First-principles data

Compound; Symmetry; System; Theory; Result; observed
delafossite TaAgN2; -; -; HSE06; cell volume per atom 13.4 Å3/atom; -
chalcopyrite MgSiAs2; I-42d; temperature: 300; Boltzmann equation in r2SCAN+rVV10; "r²SCAN+rVV10 κl,avg at T = 300 K 19.7 W/m-K; 300 K lattice thermal conductivity (LTC) in the lowest-κ direction from r2SCAN Boltzmann transport calculations 19.66 W/m-K; ratio of largest to smallest principal lattice thermal conductivity at 300 K from the phonon Boltzmann equation at the r²SCAN level 1.01; mean fractional phonon linewidth at T = 300 K from r²SCAN Boltzmann transport calculations 0.54 %; off-diagonal fraction κOD/κL at 300 K (BTE, r2SCAN) 0.67 %"; -
strontium hafnate; No. 167; -; r2SCAN; "clamped-ion dielectric permittivity ε(∞) 4.08; min ω_opt(Γ) -32 cm⁻¹; ω_max(Γ) with LO–TO splitting 825 cm⁻¹"; -
cadmium diphosphide; No. 98; -; HSE06; computed minimum direct energy gap 2.18 eV; CdP2 (P43212): band gap 2.02 eV (single crystal, 293 K)